an O vacancy near the interface of amorphous La2O3 on amorphous SiO2, 5.8 Å into the amorphous La2O3 from interface 2, at a site bonded to 3 La by HSE06 (remark: one site in one model; the glass itself may hold the carrier; this method missed its lab check) → E − E_V of amorphous La2O3 for the vertical 0 → +1 transition 3.50 eV, structural relaxation energy after vertical charging, q = 0 to q = +1 0.75 eV, ΔQ (+1/0) 4.7 amu^½ Å
ferroelectric orthorhombic hafnium dioxide, O_{i}–O_{i}, charge +1, spin 1/2, about C1 symmetry, nucleus: O with 3 Hf at 2.04 to 2.18 Å, 2.44 Å from the atom with the most spin by HSE06 (remark: this charge is never the stable one; the electron may be partly the host's own) → smallest-magnitude principal value of the ¹⁷O hyperfine tensor 2.54 MHz, ¹⁷O principal hyperfine coupling constant (middle by magnitude) 2.88 MHz, ¹⁷O HFC principal value A_ii (greatest in magnitude) -24.1 MHz, core correction A_1c to the ¹⁷O Fermi-contact hyperfine coupling 7.30 MHz
amorphous In-Zn-O with In:Zn = 1:5, Zn atom (with a share of the trapped electrons; neighbours O at 1.94 and 2.06 Å; nearest metal Zn at 2.43 Å; 2.04 Å from the defect) at interstitial H (charge -1; as a hydroxyl; nearest metals Zn at 2.0 Å, Zn at 2.3 Å, Zn at 2.5 Å, Zn at 2.5 Å and Zn at 2.8 Å) by HSE06 ΔSCF on r2SCAN geometries (remark: not checked against measurements; a learned potential made the glass; it may ionize in a larger cell; metals trap two of the electrons, and in HSE06 such forms are almost never as stable as charge +1; without the cell's charged background, about 0.2 eV higher per unit of positive charge) → zinc 2p core-level binding energy minus its mean value in the film without defects 0.40 eV
diffusion of the interstitial Cl along the Σ7 (21-30) twin boundary in WC-type TaN by RPBE (remark: not checked against measurements; a path might leave an antisite behind; the defect's lowest form includes an antisite, and might come apart; some host atoms leave their sites in the lowest form) → migration barrier along the easiest direction, referenced to bulk -1.09 eV, migration barrier in the easiest direction minus the bulk's, plus the segregation energy -8.98 eV
an O vacancy near the interface of amorphous Hf0.5Zr0.5O2 on amorphous SiO2, 5.4 Å into the amorphous SiO2 from interface 1, total charge 0, reaction: Si-Si + H2 → Si-H + H-Si by HSE06 + transition-state theory with a kT/h prefactor (remark: one path at one site in one model; not checked against measurements) → log10 of the ZPE-corrected forward rate constant in s⁻¹ at 125 °C -31.0, log10 of the ZPE-corrected forward rate constant in s⁻¹ at 400 °C -12.9
a shorted capacitor of wurtzite Al0.67Sc0.33N (0001) between W(110) electrodes, 8 cation planes thick, ordered alloy with zigzag chains of the rarer cation, bcc W strained to fit the film, abrupt single-domain model, with 1 N added for each outermost cation at its top interface, polarized toward the top interface, at the interface that the polarization points toward by r2SCAN+rVV10 (remark: not checked against measurements) → 2D density of N(film)···W(electrode) close contacts 33.8 per nm², length of the shortest contact between nitrogen in the film and tungsten in the electrode 1.94 angstrom, mean interfacial bond length between film N and electrode W 2.07 angstrom, 2D density of Sc(film)···W(electrode) close contacts 10.9 per nm², length of the shortest contact between scandium in the film and tungsten in the electrode 3.28 angstrom, mean interfacial bond length between film Sc and electrode W 3.55 angstrom
reaction Ir(C2H4)2(acac)* → Ir(CH3C(O)CC(CH3)O)(C2H4)2* + H* on Ir(211) precovered with 2.2 Si per nm², 1.82 nm² cell, acac: acetylacetonate by rev-vdW-DF2 → C-H separation at the saddle point for the dissociating bond 1.46 angstrom, transition-state imaginary-mode wavenumber with immobile slab atoms, sign dropped 740 cm^-1, net Bader charge of the adsorbate at the transition state -0.91 e, zero-point vibrational energy correction to the forward reaction barrier -0.16 eV
Ti2AlC (P63/mmc, No. 194), Ga_{C} defect by RPBE on r2SCAN geometries (remark: not checked against measurements) → heat of solution of gallium (references: bulk Ga, diamond-phase carbon) 4.83 eV
moly disilicide (I4/mmm, No. 139), O_{i} defect, ground-state configuration, O adjacent to 2 Si and 2 Mo, O2 gas as the O reservoir by PBEsol on rescaled r2SCAN geometries (remark: not checked against measurements) → dissolution energy neglecting zero-point vibrations 0.92 eV, zero-point-corrected dissolution energy (zero-point term from r²SCAN) 0.97 eV
gas-phase ion-pair formation e⁻ + Ti(OMe)4(OMe2) → Ti(OMe)3(OMe2)⁺ + OCH3⁻ + e⁻ by B2GP-PLYP-D3(BJ)//ωB97X-D3(BJ) (remark: not checked against measurements) → reaction threshold energy from thermochemistry at 0 K 7.25 eV
α-quartz SiO2 (P3221), C on Si's site next to Zr on Si's site, charge -1, spin 1/2, about C1 symmetry, nucleus: Zr with 5 O at 1.94 to 2.13 Å, part of the defect, 3.04 Å from the atom with the most spin by DD-PBE0 on HSE06 geometries (remark: a lower, rearranged state exists; the isotropic part is numerically unsure by about 3 MHz; the isotropic part lacks core polarization) → isotropic hyperfine parameter a for zirconium-91 -30.4 MHz
reaction Ni(CH2CHCH2)(Cp)* → Ni(cyclo[CCHCHCHCH])(CH2CHCH2)* + H* on Ni/Si-terminated NiSi(111) precovered with 1.9 (Cp) per nm², periodic surface cell of 1.54 square nanometres by harmonic transition-state theory on optB88-vdW//rev-vdW-DF2 (remark: the same calculation in rev-vdW-DF2 missed its lab check on clean surfaces' barriers; may be too fast, as any rise to the separated fragments isn't counted) → log₁₀ of the forward rate constant k_f (s⁻¹) at 200 °C 1.3, log₁₀ of the forward rate constant k_f (s⁻¹) at 300 °C 3.5, log₁₀ of the forward rate constant k_f (s⁻¹) at 400 °C 5.0, log10 of the reactive uptake coefficient at 300 °C, excluding site blocking by the layer 0.0
amorphous In-Ga oxide (In:Ga = 1:2), O atom (bonded to 1 In and 2 Ga; 2.83 Å from the defect) at an O vacancy holding one H (charge +1; as H on metal; the missing O was bonded to 1 In and 3 Ga; nearest metals Ga at 1.9 Å, Ga at 1.9 Å, Ga at 2.4 Å, In at 2.7 Å and Ga at 3.2 Å) by r2SCAN (remark: such values missed their lab check; a learned potential made the glass; the sign means little, as η is near 1) → oxygen-17 quadrupolar coupling C_Q -4.98 MHz, EFG asymmetry parameter η 0.99
gas-phase dissociative ionization e⁻ + Y(NMe2)2(OH) → Y(NMe2)2⁺ + OH + 2 e⁻ by CCSD(T)//ωB97X-D3(BJ) (remark: not checked against measurements) → reaction threshold energy from thermochemistry at 0 K 10.64 eV
zinc-blende indium(III) phosphide (F-43m, No. 216), V_{P}–Be_{In}, charge +2, atom: P with 1 Be at 2.14 Å and 3 In at 2.57 to 2.59 Å, 2.1 Å from the defect by r2SCAN → QTAIM atomic charge of P in the ground state -1.15 e, Bader charge difference Δq of P (defective minus pristine crystal) -0.33 e
titanium disilicide (P6222, No. 180), C40-type structure by RPBE → cell length a 4.756 angstrom, lattice parameter c 6.626 angstrom [observed: TiSi2 (P6422): a = 4.71, c = 6.53 Å (film, convergent-beam electron diffraction with pattern matching)]